{"compound": "tetragonal Cu2TlSe2", "space_group": "I4/mmm, No. 139", "system": "+1.2% biaxial strain in the (100) plane", "method": "DFT-PBE", "atomic volume [Å³/atom]": 22.3}
{"compound": "tetragonal Sr2ZrTiO6", "space_group": "P4mm, No. 99", "method": "DFT-PBE", "atomic volume [Å³/atom]": 13.5}
{"compound": "monoclinic PdNi3Ge4", "space_group": "Pm, No. 6", "system": "-1.6% biaxial strain in the (010) plane", "method": "PET-OMat-S (machine-learned potential)", "atomic volume [Å³/atom]": 14.3}
{"compound": "monoclinic In6Te7", "space_group": "P21/m, No. 11", "system": "at 6 GPa", "method": "DFT-PBEsol", "atomic volume [Å³/atom]": 26.6}
{"compound": "tetragonal IrRu", "space_group": "P4/mmm, No. 123", "method": "DFT-PBE", "atomic volume [Å³/atom]": 14.1}
{"compound": "trigonal TaPb2CGe2", "space_group": "P3m1, No. 156", "method": "DFT-PBEsol", "atomic volume [Å³/atom]": 21.8}
{"compound": "trigonal In3GaP4", "space_group": "P3m1, No. 156", "system": "+2% uniaxial strain along [1-100]", "method": "GFN1-xTB (tight binding)", "atomic volume [Å³/atom]": 25.6}
{"compound": "NaYC2O6", "space_group": "C2", "system": "-0.8% uniaxial strain along [100]", "method": "DFT-PBE", "atomic volume [Å³/atom]": 12.4}
{"compound": "cubic GaSe", "space_group": "Fm-3m, No. 225", "method": "DFT (LDA)", "atomic volume [Å³/atom]": 19.6, "measured": "GaSe (P63/mmc): volume 24.13 Å³/atom (diffraction)"}
{"compound": "BaSrTi2O6", "space_group": "R3m", "system": "+1% biaxial strain in the (0001) plane", "method": "rigid-ion Morse (force field)", "remark": "doubtful", "atomic volume [Å³/atom]": 12.7}
{"compound": "trigonal In4TeSe2S", "space_group": "P3m1, No. 156", "method": "DFT (LDA)", "atomic volume [Å³/atom]": 29.0}
{"compound": "Ga2AlN3", "space_group": "Imm2", "method": "PET-OMat-S (machine-learned potential)", "atomic volume [Å³/atom]": 11.4}